PET-OMat-S (machine-learned potential) predicts that Li2MnCo3O8 (space group R3m) has a minimum optical phonon frequency ω_min at the Γ point (imaginary modes negative) of 189.0 cm-1.
rev-vdW-DF2 predicts that the vanadium molybdenum telluride VMoTe4 (space group P-6m2) has a density of 7.226 g/cc, a mean nearest-neighbour (NN) spacing of 2.716 Å, a cell parameter a of 3.559 Å, a lattice parameter c of 13.77 Å and a mean distance d_avg of the 6 nearest atoms from the V site of 2.698 Å.
PBEsol predicts that the strontium lanthanum niobium oxide Sr2LaNbO6 (space group I4/m) has a calculated energy band gap of 3.10 eV.
LDA predicts that the cadmium mercury zinc sulfide Cd4HgZnS6 (space group Cm) (4 GPa) has a calculated energy band gap of 0.62 eV.
PBE predicts that ordered In0.75Ga0.25As0.5Sb0.5 (space group P-4m2) has a V/N of 31.4 Å³ per atom.
MACE-MPA-0 (machine-learned potential) gives epsilon-triiron nitride (biaxially strained by +2% in the (11-20) plane) a V/N of 10.5 Å³ per atom. Experiment gives unstrained Fe3N (P6322) a volume of 10.58 Å³/atom (diffraction).
PET-MAD-S 1.6+D3(BJ) (machine-learned potential) gives In2Ga2SSe3 (space group P3m1) (+2% biaxial strain in the (0001) plane, other dimensions held) a minimum optical phonon frequency ω_min at the Γ point (imaginary modes negative) of 18.84 cm-1.
revTPSS predicts that a two-dimensional crystal of cadmium dichloride (CdCl2) has an IP of 8.09 eV.
PBE predicts that Li4SrSe2Br2 (space group P4/mmm) (ε_[110] = +1.5%, uniaxial) has a reciprocal of the direction-averaged inverse hole effective mass of 0.859 m_0, a strain energy Es of 0.651 meV per atom and a uniaxial stress (+ tensile, − compressive) of 0.572 GPa.
PBE predicts that wurtzite InSb (space group P63mc) has a V/N of 36.5 Å³ per atom. When InSb (F-43m) is measured, the volume is 33.85 Å³/atom (diffraction).
WC predicts that wurtzite zinc monoselenide has a calculated Eg (direct) of 1.227 eV. When it is measured, the band gap is 2.8 eV (wurtzite, 0 K, direct).
MACE-MPA-0 (machine-learned potential) predicts that SmSbTe (space group P4/nmm) ((110) biaxial strain, ε∥ = +3%, ε⊥ = 0) has a strain energy Es of 22.02 meV per atom and a mean in-plane stress (negative in compression) of 3.714 GPa.
PET-MAD-S 1.6 (machine-learned potential) predicts that rhombohedral potassium hexafluoroarsenate(V) (+3% uniaxial deformation along [11-20], cell otherwise fixed) has a strain energy Es of 1.504 meV per atom and a uniaxial stress (+ tensile, − compressive) of 1.057 GPa.
HSE06@PBE predicts that MoSSe (space group P-6m2) (ε_[1-100] = -2.4%, uniaxial) has a calculated energy band gap of 1.22 eV. In the lab, MoSSe (Janus 1H monolayer, P3m1) shows an optical gap of 1.75 eV (monolayer, 77 K, photoluminescence).
SevenNet-0+D3(BJ) (machine-learned potential) predicts that Bi3SbTe6 (space group R3m) (biaxially strained by -1.6% in the (0001) plane) has a strain energy Es of 2.460 meV per atom and a mean in-plane stress (negative in compression) of -0.766 GPa.
rev-vdW-DF2 predicts that chromium sesquioxide (Cr2O3) (space group R-3c) (2.5 GPa) has a calculated Eg (direct) of 1.506 eV. When Cr2O3 (corundum, R-3c) is measured, the smallest direct gap is 3.2 eV (film, 300 K, UV-Vis-IR absorption).